Computed values

With PBE0@PBE, we obtain for a neutral Ga_In center (site 4 of 4) in As3Ga2In4P3 in Cm (36-atom cell) a calculated max. energy gap near EF of 1.649 eV and a calculated energy gap between occupied and unoccupied states of 1.649 eV.

With r2SCANh, we obtain for a Ga_Ge center in GeSSe in C2 (1 in 12) a calculated max. energy gap near EF of 2.227 eV and a calculated energy gap between occupied and unoccupied states of 0.000 eV.

With HSE06, we obtain for Cd2Hg3MgS6 in Cm a calculated max. energy gap near EF of 1.359 eV and a calculated energy gap between occupied and unoccupied states of 1.359 eV.

With GGA-PBEsol, we obtain for AlGa2In3P6 in P1 a calculated max. energy gap near EF of 1.170 eV and a calculated energy gap between occupied and unoccupied states of 1.170 eV.

Calculations on a neutral V_P center in CuPt-ordered GaP0.5As0.5 in R3m (28-atom cell) with rSCAN yield a calculated max. energy gap near EF of 0.943 eV and a calculated energy gap between occupied and unoccupied states of 0.000 eV. Measurements on undoped GaP0.5As0.5 (alloy, F-43m) find a band gap of 2.0 eV (300 K).

Calculations on a C_N center (next to 1 Al and 3 Sc) in ordered Sc0.5Al0.5N in P3m1 (1 in 18) with HSE06 yield a calculated max. energy gap near EF of 3.111 eV, a calculated energy gap between occupied and unoccupied states of 0.000 eV, a total magnetization of the cell of 1 μB and a largest single-site spin moment (m_max) of 0.446 μB.

With RPBE, we obtain for AlGaO3 in R32 a calculated max. energy gap near EF of 4.245 eV and a calculated energy gap between occupied and unoccupied states of 4.245 eV. Experimentally, AlGaO3 (alloy, R-3c) has a band gap of 6.45 eV (film, XPS energy-loss onset).

With HSE06@PBE, we obtain for a neutral Se_i center in ordered MoS1.5Se0.5 in Pmm2 (24-atom cell) a calculated max. energy gap near EF of 0.785 eV and a calculated energy gap between occupied and unoccupied states of 0.785 eV. Experiment gives MoS1.5Se0.5 (alloy, P63/mmc) an optical gap of 1.79 eV (1 layer, photoluminescence).

With HSE06, we obtain for a neutral Ti vacancy in ZrTiO4 in P2/c (36-atom cell) a calculated max. energy gap near EF of 2.199 eV, a calculated energy gap between occupied and unoccupied states of 1.115 eV, a total magnetization of the cell of 4 μB and a largest single-site spin moment (m_max) of 0.783 μB. In experiments on undoped ZrTiO4 (alloy, Pbcn), the band gap is 3.65 eV (diffuse reflectance at room temperature).

Calculations on a 2D sheet of gallium selenide (GaSe) with HSE06 yield a calculated max. energy gap near EF of 3.067 eV and a calculated energy gap between occupied and unoccupied states of 3.067 eV.

Calculations on a neutral S-on-Se antisite (next to 2 Hf and 1 Zr) in HfZrS2Se2 in Pm (24-atom cell) with HSE06@PBE yield a calculated max. energy gap near EF of 1.546 eV and a calculated energy gap between occupied and unoccupied states of 1.546 eV.

Calculations on a neutral V_Ni center in a sheet of nickel dioxide (NiO2) (under -1.5% of biaxial strain in its plane, 36-atom cell) with HSE06 (remark: doubtful) yield a calculated max. energy gap near EF of 0.924 eV.